When Cd substituting for Na (site 2 of 2) in Na2BiSbO6 [R3] (1 in 8) is calculated with MS2 (remark: doubtful: it includes the strain energy of another functional's geometry), the ΔE_sub is 1.51 eV.
When the (010) surface of In2Al2BAs5 [Cm] (7.9 Å film) is calculated with PBEsol+D3(BJ), the ionisation energy is 5.18 eV.
We ran PBEsol on the (001) surface of Si6Ta2V [C222, no. 21] (13.0 Å thick) and found that its density of electronic states g(E) within roughly 0.2 eV on either side of the Fermi level is 0.686 states/eV per atom.
When a neutral nitrogen vacancy in δ-HfN (Hf-rich environment, 32 atoms per supercell) is calculated with PET-OMat-S (machine-learned potential), the E_form is -0.24 eV.
When a neutral Au vacancy (next to 3 Ag, 6 Au and 2 In) in Au3AgIn [P3m1] (30-atom cell, from the pure elements) is calculated with PBE, the E_form is 0.27 eV.
When the (0001) surface of Cu2HfP2 [P-3m1, no. 164] (18.3 Å thick) is calculated with PBEsol, the calculated E_gap is 0.00 eV.
When W3Ta2MoB2P2 [Pm] is calculated with PBEsol, the calculated E_gap is 0.00 eV.
When GaInN3Sc [P3m1, no. 156] is calculated with PBEsol, the average ε_∞ is 9.469.
When the (100) surface of Al4CuRu [I422, no. 97] (5.9 Å thick) is calculated with MACE-MPA-0 (machine-learned potential), the surface energy γ is 1.56 J/m².
We ran PBEsol+D3 on Al3As2GaPSb [Pm, no. 6] and found that its average electron effective mass is 0.10 m_0.
When L21 AlNbRu2 is calculated with vdW-DF-cx (remark: doubtful: it includes the strain energy of another functional's geometry), the formation energy is -0.61 eV/atom.
When the (100) surface of tetragonal HfO2 (7.1 Å thick) is calculated with rev-vdW-DF2, the ionisation energy is 6.02 eV.
When a sheet of Y4C4IBr3 is calculated with r²SCAN, the density of electronic states g(E) within roughly 0.4 eV on either side of the Fermi level is 0.233 states/eV per atom.
When W [Im-3m] is calculated with PBE, the atomic volume is 16.1 Å^3/atom. When it is measured, the volume is 15.85 Å³/atom (diffraction).
When an ultrathin sheet of BiSbSeTe2 is calculated with HSE06, the calculated E_gap is 1.23 eV.
When a (001) film of Zr2Ag (about 12 Å thick, with Ti for the outermost Zr) is calculated with WC, the largest atomic spin magnetic moment is 1.757 Bohr magnetons.
We ran HSE06@PBE on an ultrathin sheet of S4Se2Zr3 [P-1, no. 2] (2 monolayers) and found that its calculated minimum vertical band gap is 2.324 eV.
We ran PBE on a cadmium-on-manganese substitution (site 1 of 2) in BiMn2O6Sb [R3, no. 146] (sublattice concentration 1/6) and found that its ΔE_sub is 1.46 eV.
When a neutral germanium antisite on the tin site (site 2 of 2) in ordered Si0.5Sn0.25Ge0.25 [Pmm2, no. 25] (24-atom cell, chemical potentials of the pure elements) is calculated with LDA (remark: doubtful: it includes the strain energy of another functional's geometry), the E_form is -0.09 eV.
When an ultrathin sheet of HfSe2Te2Ti [P2/m, no. 10] (1-layer) is calculated with PBE (remark: doubtful: it includes the strain energy of another functional's geometry), the formation energy is -1.00 eV/atom.
We ran PBEsol on rutile O2Ru and found that its density of electronic states g(E) within roughly 0.4 eV on either side of the Fermi level is 0.685 states/eV per atom.
We ran PBE+D4 on Bi3Br4S4Sb [Pm, no. 6] (remark: doubtful: it includes the strain energy of another functional's geometry) and found that its mixing enthalpy with respect to Pnma SbSBr and Pnma BiSBr is 0.74 meV atom⁻¹.
When the (100) surface of D022 Al3Zr [I4/mmm, no. 139] (5.9 Å thick) is calculated with EAM (force field), the surface energy γ is 1.03 J/m².
We ran PBE on a neutral tellurium vacancy (site 1 of 2) in IrSeTe [R3, no. 146] (24-atom cell, chemical potentials of the pure elements) and found that its E_form is 1.63 eV.